First-principles data

- Fe2Si3 (P-4c2), +1.5% uniaxial strain along [100], other dimensions held: GGA-PBEsol (remark: doubtful: the gap is so narrow that the bands may be inverted) m_e* 2.10 mₑ
- InGaAlN3 (P3m1): DFT-LDA arithmetic mean of the Voigt and Reuss shear moduli 86.33 GPa, polycrystalline Young's modulus (Hill) 222.6 GPa, C11 307.6 GPa, C12 108.6 GPa, C13 93.65 GPa
- SbFeSe3 (R3c, No. 161): GGA-PBEsol V/N 22.1 Å³/atom
- Sc2GaAlO6 (Cm), -1% uniaxial strain along [100]: GGA-PBEsol first-shell O bond distance (max.) 2.253 Å, average lateral strain 0.171 %
- titanium dioxide-II, [010] axis strained uniaxially by +2%: PET-MAD-S 1.6 (machine-learned potential) V/N 10.3 Å³/atom [expt.: unstrained TiO2 (P42/mnm): volume 10.40 Å³/atom (diffraction)]
- Pb2ZrSnO6 (Amm2, No. 38): GGA-PBEsol m_h* (harmonic average over directions) 0.638 mₑ
- WCoCu (P3_112, No. 151): MACE-MPA-0 (machine-learned potential) incompressibility 229 GPa
- gamma-silicon nitride (Fd-3m, No. 227), -0.5% (001) biaxial strain: r²SCAN computed minimum direct energy gap 3.883 eV [expt.: unstrained Si3N4 (Fd-3m): band gap 5.05 eV]
- LiMg2 (P-3m1), +2.25% uniaxial strain along [11-20]: PET-OMat-S (machine-learned potential) V/N 21.9 Å³/atom
- niobium pentoxide (Pmmn, No. 59): GGA-PBEsol computed minimum direct energy gap 2.896 eV [expt.: Nb2O5 (orthorhombic T-phase, Pbam): band gap 3.42 eV (powder, UV-vis spectroscopy)]
- Li2NbBiO6 (R-3, No. 148), [0001] axis strained uniaxially by +0.75%: GGA-PBEsol computed minimum direct energy gap 1.724 eV
- Pb2SnCd2S5 (R3m): GGA-PBEsol m_h* (harmonic average over directions) 0.490 mₑ
- GeSi3O8 (Cmmm): GGA-PBEsol computed minimum direct energy gap 3.851 eV
- TiWO5 (Amm2): SCAN DOS near E_F (about ±0.2 eV) 0.062 states/eV per atom
- ZnCdSi2O6 (Cm, No. 8): PBE+D3 (remark: doubtful) m_h* (harmonic average over directions) 0.887 mₑ
- wurtzite beryllium sulfide (P6_3mc, No. 186), at 10 GPa: GGA-PBE volumetric change -8.636 %
- TiW2NbO8 (Pmmm, No. 47): SCAN DOS near E_F (about ±0.4 eV) 0.439 states/eV per atom
- ZrTa3Si2 (Pmc21), +3% biaxial strain in the (001) plane, other dimensions held: optB88-vdW DOS near E_F (about ±0.4 eV) 0.633 states/eV per atom
- CdMgZn2Se4 (P-42m, No. 111), +2.4% (110) biaxial strain: GGA-PBEsol m_e* 0.09 mₑ
- strontium orthoplumbate (Pbam, No. 55): r2SCAN+D3(BJ) m_h* (harmonic average over directions) 2.504 mₑ
- LaPb3 (Pm-3m, No. 221), in the unit cell of LaSn3: PET-OMat-S (machine-learned potential) arithmetic mean of the Voigt and Reuss shear moduli 31.43 GPa, polycrystalline Young's modulus (Hill) 82.28 GPa, C11 103.1 GPa, C12 56.03 GPa, C44 38.17 GPa, ν_H 0.309
- Ruddlesden–Popper Li2SrNb2O7 (I4/mmm, No. 139), [001] axis strained uniaxially by +0.5%: GGA-PBE m_e* 0.42 mₑ
- indium arsenide (Cmcm, No. 63): SCAN (remark: doubtful: it includes the strain energy of another functional's geometry) heat of formation -0.09 eV/atom [expt.: InAs (F-43m): formation enthalpy -58.6 kJ/mol (298 K)]
- RbGeBrI2 (Cm, No. 8), uniaxial ε_[001] = +3.6%, ε_⊥ = 0: GGA-PBE (remark: doubtful) strain energy 2.177 meV atom⁻¹
- Pa3Sb4 (I-43d), -1% uniaxial strain along [110]: GGA-PBEsol DOS near E_F (about ±0.4 eV) 2.120 states/eV per atom, strain energy 0.953 meV atom⁻¹, uniaxial stress (+ tensile, − compressive) -1.230 GPa
- B2 CoAl (Pm-3m): PET-MAD-S 1.6 (machine-learned potential) V/N 11.2 Å³/atom
- WTiSi2 (Pmc2_1, No. 26): GGA-PBEsol (remark: doubtful: it includes the strain energy of another functional's geometry) heat of formation -0.44 eV/atom
- In2GaAlO6 (Cm, No. 8), [010] axis strained uniaxially by +1.5%: DFT-LDA strain energy 1.288 meV atom⁻¹, uniaxial stress (+ tensile, − compressive) 2.820 GPa
- Ce2Pt2CdPb (Cm, No. 8): MACE-MPA-0 (machine-learned potential) arithmetic mean of the Voigt and Reuss shear moduli 22.18 GPa, polycrystalline Young's modulus (Hill) 59.60 GPa
- MgZn4S3Se2 (R3m, No. 160): rSCAN m_h* (harmonic average over directions) 0.417 mₑ
- TiTa (Pm-3m, No. 221): GGA-PBE DOS near E_F (about ±0.2 eV) 1.958 states/eV per atom, mean Fermi velocity ⟨v_F⟩ 3.804 10⁵ m/s
- HgZn4S3Se2 (Cm): GGA-PBEsol (remark: doubtful: the gap is so narrow that the bands may be inverted) m_h* (harmonic average over directions) 0.185 mₑ